DFT results

| Compound | Symmetry | System | observed | Theory | Remark | Result |
|---|---|---|---|---|---|---|
| Ni3Ge | #194 | - | - | HSE06 | - | volume 11 Å³ per atom |
| TaBiBa2O6 | #12 | - | - | r2SCAN | doubtful: it includes the strain energy of another functional's geometry | formation energy -2.8 eV per atom |
| Ni5Ru4 | #139 | - | - | PBEsol | - | elastic constant C33 423.1 GPa; elastic constant C44 165.9 GPa; Poisson's ratio (Hill average) 0.295; longitudinal speed of sound in a polycrystal 6.383 km/s; transverse speed of sound in a polycrystal 3.443 km/s; elastic Debye temperature 502.5 K |
| Al2Cu4NbTi | #123 | +2% biaxial strain in the (001) plane | - | PBEsol | - | volume 14 Å³ per atom |
| Rh2MoTa | #123 | at 2.5 GPa | - | r2SCAN | - | lattice constant a 2.781 Å; lattice constant c 23.20 Å; density 13.40 g/cm³; mean distance to the nearest neighbour 2.745 Å; shortest distance from Ta to its first shell of neighbours 2.773 Å; longest distance from Ta to its first shell of neighbours 2.798 Å |
| Hf3In2 | R-3m | - | - | r2SCAN | - | volume 22 Å³ per atom |
| VHfO4 | #12 | - | - | r2SCAN | - | lattice constant a 12.67 Å; lattice constant b 3.856 Å; lattice constant c 6.638 Å; density 6.294 g/cm³; mean distance to the nearest neighbour 1.885 Å; β of the conventional cell 107.3 ° |
| B2Al4As5P | #156 | - | - | SevenNet-l3i5 (machine-learned potential) | - | elastic constant C44 27.46 GPa; Poisson's ratio (Hill average) 0.316; Vickers hardness (empirical estimate) 4.771 GPa; longitudinal speed of sound in a polycrystal 5.631 km/s; transverse speed of sound in a polycrystal 2.918 km/s; elastic Debye temperature 358.5 K |
| Zn2Os2LaC | #123 | - | - | LDA | - | formation energy -0.2 eV per atom |
| CoPdAuAgSn4 | Cm | - | - | r2SCAN | - | density of states within about 0.2 eV of the Fermi level 0.501 states/eV per atom |
| MgSbF5 | #71 | - | - | PET-MAD-S 1.6 (machine-learned potential) | - | lowest optical phonon at the zone centre (negative if imaginary) -205.7 cm⁻¹ |
| Cu2UP2 | #164 | +2.25% biaxial strain in the (10-10) plane, other dimensions held | unstrained Cu2UP2 (P-3m1): ordered moment 2 μB (for U) | TM | - | density of states within about 0.2 eV of the Fermi level 0.502 states/eV per atom; spin polarisation near the Fermi level 97.64 %; largest spin moment on one atom 2.011 μB |
| La5As4Sb | #139 | - | - | PET-OMat-S (machine-learned potential) | - | volume 31 Å³ per atom |
| Ir2ZnGe | #225 | - | - | LDA | doubtful | mean Fermi velocity 3.485 10⁵ m/s |
| Co3FeTi4 | #123 | - | - | SevenNet-0 (machine-learned potential) | - | bulk modulus 180 GPa |
| LiN3 | #166 | +3.38% shear strain between [0001] and [1-100] | - | evGW0@r2SCAN | - | theoretical band gap 7.3 eV |